DFT results

## tetragonal BaTiO3 in P4mm, at 8 GPa
DFT (PBE) results
volume: 13 Å³ per atom
measured: BaTiO3 (P4mm) at ambient pressure: volume = 12.86 Å³/atom (diffraction)

## InGa3P4 in R3m, #160
GFN1-xTB (tight binding) results
volume: 23 Å³ per atom

## Pd3PtGe2V2 in Pm, #6
DFT (PBEsol) results
volume: 14 Å³ per atom

## Zr2Fe3Ge in P63/mmc, #194
DFT-LDA results
volume: 14 Å³ per atom

## Al in Fm-3m
DFT (PBEsol) results
density of states within about 0.2 eV of the Fermi level: 0.409 states/eV per atom
mean Fermi velocity: 14.48 10⁵ m/s
shear modulus (Hill average): 42.43 GPa
Young's modulus (Hill average): 110.3 GPa
Poisson's ratio (Hill average): 0.300
longitudinal speed of sound in a polycrystal: 7.296 km/s
measured: shear modulus = 27 GPa (99.5% pure), Young's modulus = 70 GPa (thin rod), Poisson's ratio = 0.345 (fcc), longitudinal speed of sound = 6420 m/s (298 K, rolled)

## AuAlAsI in R3m, #160
DFT (PBE) results
density: 6.177 g/cm³
mean distance to the nearest neighbour: 2.514 Å
lattice constant a: 4.184 Å
lattice constant c: 22.65 Å
mean distance from the I site to its first shell of neighbours: 2.705 Å

## GeF2 (germanium difluoride) in Pnma, #62
PET-OMAD-S (machine-learned potential) results
remark: without LO-TO splitting
top optical phonon: 499 cm⁻¹

## IrNiSi in F-43m, #216
DFT-LDA results
density: 11.44 g/cm³
mean distance to the nearest neighbour: 2.361 Å
lattice constant a: 5.452 Å
mean distance from the Ir site to its 4 nearest neighbours: 2.361 Å